Calculated properties

## RbLi2Sb (Fm-3m)
PBEsol results
V/N: 24.5 Å³ per atom

## Mg2GeO4 (P-3m1)
LDA results
V/N: 10.8 Å³ per atom
measured: Mg2GeO4 (Fd-3m): volume 10.01 Å³/atom (diffraction)

## Co4Al3Si (P4/mmm)
r2SCAN results
V/N: 11.1 Å³ per atom

## BaSr5S2Se4 (C2/m)
HSE06 results
V/N: 30.6 Å³ per atom

## ordered In0.2Ga0.8P0.6Sb0.4 (R3m), (0001) biaxial strain, ε = -1.5%
PET-OMAD-S+D3(BJ) (machine-learned potential) results
V/N: 23.1 Å³ per atom

## TiNb2Mo3 (P4/mmm)
PET-OMAD-S (machine-learned potential) results
V/N: 16.0 Å³ per atom

## HfNb2TaC4 (Pmmm)
r2SCAN results
V/N: 11.5 Å³ per atom

## ordered Cs0.75Rb0.25Br (Cmmm)
r2SCAN results
V/N: 47.1 Å³ per atom